Simulation summary

Al1 B2 Fe2 in No. 127 by r2SCAN -> magnetisation 0.79 T, spin polarisation at Fermi level 85 %; vs experiment: FeAl0.5B (alloy, Cmmm): saturation moment per atom 0.476 μB (2 K, SQUID saturation magnetization)